DFT results

1. tantalum tungsten tin sulfide (Ta2WSnS8) (space group Cm, #8), at 4 GPa: vdW-DF3-opt1 density of states within about 0.4 eV of the Fermi energy 0.380 states/eV per atom
2. Ti2TaMoRh2 intermetallic (space group P4mm, #99): r2SCAN meta-GGA calculated electronic band gap 0.0 eV
3. BiInS3Se2Sn2 (space group Cm, #8): DFT (PBEsol) median of the optical transition energies 1.823 eV
4. anatase-type ZrO2 (space group I41/amd): DFT (PBEsol) wavenumber of the lowest-lying optical phonon at the Brillouin zone centre (negative if imaginary) 128.2 1/cm, average high-frequency dielectric constant 4.476, direction-averaged n(0) 2.116, birefringence Δn (ne − no) -0.048 [observed: ZrO2 (baddeleyite, P21/c): size of the birefringence 0.07 (greatest minus least index); ZrO2 (phase not stated): electronic permittivity 4.8 (refractive index squared), refractive index 2.173]
5. CH2P4 (space group P1, #1): HSE12s calculated electronic band gap 1.2 eV
6. Mn3FeHg2Al2 intermetallic (space group Fmmm, #69), using the Mn3FeZn2Al2 cell parameters: WC total magnetic moment per atom 1.2 μB per atom
7. CoRh intermetallic (space group Pnma, #62): r2SCAN+rVV10 V/N 12 Å3/atom
8. CoNiAg2 intermetallic (space group P-6m2, #187): SevenNet-l3i5 (machine-learned potential) V/N 15 Å3/atom
9. Al2CNTi4 (space group P-31m, #162), at 15 GPa: r2SCAN meta-GGA V/N 12 Å3/atom
10. GeTiS2Te2 (space group P-3m1): BEEF-vdW calculated electronic band gap 0.0 eV
11. Sr2Ca2Sb2S (space group I4/mmm): DFT (PBEsol) directional harmonic mean hole mass ⟨1/mh*⟩⁻¹ 0.329 m_e, shear modulus (VRH average) 26.41 GPa, Young's modulus E in the Hill approximation 65.13 GPa, C11 98.57 GPa, C12 8.96 GPa
12. LiVPtZn intermetallic (space group F-43m, #216): DFT-LDA E_form -0.4 eV atom⁻¹
13. Xe (space group R-3m), at 4 GPa: HSE06+D3 calculated electronic band gap 7.7 eV [observed: Xe (solid) at ambient pressure: band gap 9.3 eV (at normal density)]
14. As2In3Sb (space group P-3m1, #164), -2.4% uniaxial strain parallel to [0001]: PET-OMat-S (machine-learned potential) V/N 25 Å3/atom
15. CBrN (space group R3m): HSE06+D3 V/N 24 Å3/atom
16. Ni2Co2PtAl5 (space group C2/m): PET-OMat-S (machine-learned potential) incompressibility 163 GPa
17. zirconium sulfide (ZrS2) (space group P6_3mc, #186): r2SCAN+rVV10 incompressibility 37 GPa [observed: ZrS2 (P-3m1): bulk modulus 32.7 GPa (powder, synchrotron XRD without pressure medium)]
18. magnesium titanium oxide (Mg2TiO4) (space group Imma, #74), -2.4% (010) biaxial strain: r2SCAN meta-GGA electron effective mass 1.74 m_e
19. YCr2AlO6 (space group R3), R3 order with 50% unlike pairs: HSEsol (remark: not the ground state) calculated electronic band gap 4.3 eV
20. chromium vanadium selenide (Cr4VSe8) (space group P-3m1, #164): SevenNet-l3i5 (machine-learned potential) V/N 21 Å3/atom
21. Pb3MoO6 (space group C2/m), -3% biaxial strain in the (001) plane: EV93 electron effective mass 0.78 m_e
22. cesium rubidium mercury antimonide (Cs2Rb2HgSb2) (space group R-3m, #166): PBEsol+D3 directional harmonic mean hole mass ⟨1/mh*⟩⁻¹ 1.174 m_e
23. barium gold bismuth phosphide (Ba4Au2BiP) (space group Pmmm, #47): PET-OMat-S+D3(BJ) (machine-learned potential) E_form -0.8 eV atom⁻¹
24. chromium indium telluride (CrInTe4) (space group P2/m, #10), -4.5% strain along the [010] axis, no transverse cell relaxation: DFT (PBEsol) mean distance to the closest neighbouring atom 2.677 Å, d_min(Te–first shell) 2.609 Å, d_max from Te to its first coordination shell 3.143 Å
25. CSe2 (space group Pa-3, #205): r2SCAN+D3(BJ) E_form 0.7 eV atom⁻¹
26. MgZrRuRh intermetallic (space group P4/nmm, #129): BEEF-vdW density of states within about 0.4 eV of the Fermi energy 0.443 states/eV per atom
27. AlGa3SSe3 (space group P3m1, #156): r2SCAN+D3(BJ) cell parameter a 3.707 Å, lattice parameter c 31.97 Å, ρ 4.410 g/cc, mean distance to the closest neighbouring atom 2.419 Å, d_min(Ga–first shell) 2.366 Å, d_max from Ga to its first coordination shell 2.489 Å
28. SeSiY2 (space group R-3m, #166): HSE06 hybrid DFT V/N 25 Å3/atom
29. copper tin bismuth antimonide (Cu6Sn2BiSb) (space group P-6m2, #187): DFT (PBEsol) V/N 18 Å3/atom
30. manganese iron sulfide (MnFeS2) (space group P-4m2, #115), -1% (001) biaxial strain: rev-vdW-DF2 (remark: not the ground state; doubtful) relative change in the (001) interplanar spacing 0.963 %
31. NiCo3 intermetallic (space group P4/nmm, #129): MS2 density of states within about 0.2 eV of the Fermi energy 0.756 states/eV per atom, near-EF spin polarization -61.70 %, maximum local spin moment 1.823 μB
32. gallium aluminum nitride (Ga2AlN3) (space group P3m1, #156), -1% (0001) biaxial strain: r2SCAN meta-GGA V/N 11 Å3/atom